Q: What does r²SCAN give for orthorhombic ZnCoHf (No. 63) (+1.5% uniaxial deformation along [100], cell otherwise fixed) (remark: without LO-TO splitting)?
A: The highest phonon wavenumber at q = 0 (without LO–TO splitting) is 258 cm-1.

Q: What does GGA-PBEsol give for cubic IrLiRb₂F₆ (No. 225) (remark: without LO-TO splitting)?
A: The highest phonon wavenumber at q = 0 (without LO–TO splitting) is 542 cm-1.

Q: What does PET-OMat-S (machine-learned potential) give for cubic TaFeF₆ (No. 225) (remark: without LO-TO splitting)?
A: The highest phonon wavenumber at q = 0 (without LO–TO splitting) is 649 cm-1.

Q: What does LDA give for hexagonal YFI₂ (No. 194) (remark: without LO-TO splitting)?
A: The highest phonon wavenumber at q = 0 (without LO–TO splitting) is 307 cm-1.

Task: estimate the r²SCAN result for monoclinic Ge₂BiGaSe₅ (No. 8) (remark: without LO-TO splitting).
Answer: highest phonon wavenumber at q = 0 (without LO–TO splitting) 265 cm-1

Q: What does GGA-PBEsol give for orthorhombic MoW₂VSi₈ (No. 65) (remark: without LO-TO splitting)?
A: The highest phonon wavenumber at q = 0 (without LO–TO splitting) is 441 cm-1.

Task: estimate the HSE result for YCuSe2 (R-3m) (remark: without LO-TO splitting).
Answer: highest phonon wavenumber at q = 0 (without LO–TO splitting) 308 cm-1

Task: estimate the GGA-PBEsol result for tetragonal CoAg₃ (No. 139) (remark: not the ground state; doubtful: differences from other cells or methods may come from unequal k-meshes, smearings or other settings; without LO-TO splitting).
Answer: highest phonon wavenumber at q = 0 (without LO–TO splitting) 203 cm-1

Task: estimate the HISS+SOC result for ReO3-type WO₃ (+2.25% shear, axes [001] and [110]) (remark: without LO-TO splitting).
Answer: highest phonon wavenumber at q = 0 (without LO–TO splitting) 616 cm-1

Q: What does r²SCAN give for monoclinic MoTa₄Ti (No. 12) (uniaxially strained by -1.5% along [100]) (remark: without LO-TO splitting)?
A: The highest phonon wavenumber at q = 0 (without LO–TO splitting) is 241 cm-1.

Task: estimate the MACE-MPA-0 (machine-learned potential) result for tetragonal TlV₂ (No. 139) (at the lattice parameters of Nb₂Tl) (remark: without LO-TO splitting).
Answer: highest phonon wavenumber at q = 0 (without LO–TO splitting) 187 cm-1

Task: estimate the r²SCAN result for PtAg3 (Pm-3m) (+2% biaxial strain in the (111) plane) (remark: without LO-TO splitting).
Answer: highest phonon wavenumber at q = 0 (without LO–TO splitting) 171 cm-1

Task: estimate the PET-OMat-S (machine-learned potential) result for tetragonal NiCo₂W (No. 123) (remark: without LO-TO splitting).
Answer: highest phonon wavenumber at q = 0 (without LO–TO splitting) 246 cm-1

Q: What does HSE give for hexagonal VSe (No. 194) (uniaxially strained by -1% along [0001]) (remark: not the ground state; without LO-TO splitting)?
A: The highest phonon wavenumber at q = 0 (without LO–TO splitting) is 268 cm-1.

Task: estimate the GGA-PBEsol result for hexagonal SnInSr (No. 186) (remark: without LO-TO splitting).
Answer: highest phonon wavenumber at q = 0 (without LO–TO splitting) 145 cm-1

Task: estimate the HSE result for SrCd3O4 (Pm-3m) (remark: without LO-TO splitting).
Answer: highest phonon wavenumber at q = 0 (without LO–TO splitting) 444 cm-1

Task: estimate the GGA-PBEsol result for monoclinic Ca₅SrO₆ (No. 12) (ε_biax = -1.5% in the (001) plane, all other strains zero) (remark: without LO-TO splitting).
Answer: highest phonon wavenumber at q = 0 (without LO–TO splitting) 486 cm-1

Q: What does GGA-PBEsol give for Li2InYSe4 (P2/m) (remark: without LO-TO splitting)?
A: The highest phonon wavenumber at q = 0 (without LO–TO splitting) is 277 cm-1.

In experiments on unstrained Ga2CdS4 (I-4), the highest zone-centre phonon is 363 cm⁻¹ (single crystal, room-temperature Raman).
Task: estimate the r²SCAN result for tetragonal Ga₂CdS₄ (No. 82) (at the lattice parameters of CoGa₂S₄) (remark: without LO-TO splitting).
Answer: highest phonon wavenumber at q = 0 (without LO–TO splitting) 402 cm-1

Task: estimate the r²SCAN result for cubic Sn₂Ir (No. 225) (remark: without LO-TO splitting).
Answer: highest phonon wavenumber at q = 0 (without LO–TO splitting) 150 cm-1

Q: What does r²SCAN+rVV10 give for trigonal PtZrSe₂Te₂ (No. 156) (remark: without LO-TO splitting)?
A: The highest phonon wavenumber at q = 0 (without LO–TO splitting) is 242 cm-1.

Q: What does PET-OMat-S (machine-learned potential) give for trigonal Al₂Cu₃Ag (No. 156) (remark: without LO-TO splitting)?
A: The highest phonon wavenumber at q = 0 (without LO–TO splitting) is 303 cm-1.

Task: estimate the MACE-MPA-0 (machine-learned potential) result for orthorhombic Zr₃La (No. 25) (remark: without LO-TO splitting).
Answer: highest phonon wavenumber at q = 0 (without LO–TO splitting) 110 cm-1

Task: estimate the PET-OMat-S (machine-learned potential) result for tetragonal Ti₂Hf₂CN₃ (No. 99) (remark: without LO-TO splitting).
Answer: highest phonon wavenumber at q = 0 (without LO–TO splitting) 666 cm-1

Task: estimate the r²SCAN+D3(BJ) result for monoclinic Sb₄Te₄I₃Cl (No. 8) (remark: without LO-TO splitting).
Answer: highest phonon wavenumber at q = 0 (without LO–TO splitting) 195 cm-1

Q: What does Stillinger-Weber (force field) give for orthorhombic Hg₃Cd₃SeTe₅ (No. 25) (remark: without LO-TO splitting)?
A: The highest phonon wavenumber at q = 0 (without LO–TO splitting) is 225 cm-1.

Q: What does GGA-PBEsol give for orthorhombic Zn₅MgTe₆ (No. 25) (remark: without LO-TO splitting)?
A: The highest phonon wavenumber at q = 0 (without LO–TO splitting) is 268 cm-1.

Task: estimate the r²SCAN result for monoclinic Ga₄PN₂Sb (No. 6) (remark: without LO-TO splitting).
Answer: highest phonon wavenumber at q = 0 (without LO–TO splitting) 573 cm-1

Task: estimate the MACE-MPA-0 (machine-learned potential) result for ZrPdSn (P63mc) (remark: without LO-TO splitting).
Answer: highest phonon wavenumber at q = 0 (without LO–TO splitting) 187 cm-1

Q: What does r²SCAN give for hexagonal SnCuLa₃Se₇ (No. 173) (remark: without LO-TO splitting)?
A: The highest phonon wavenumber at q = 0 (without LO–TO splitting) is 261 cm-1.

Task: estimate the PET-OMat-S (machine-learned potential) result for monoclinic BiAlGaSb (No. 9) (+3% shear, axes [001] and [010]) (remark: without LO-TO splitting).
Answer: highest phonon wavenumber at q = 0 (without LO–TO splitting) 296 cm-1

Q: What does HSE give for Pd2AuCu3 (P4/mmm) (remark: without LO-TO splitting)?
A: The highest phonon wavenumber at q = 0 (without LO–TO splitting) is 208 cm-1.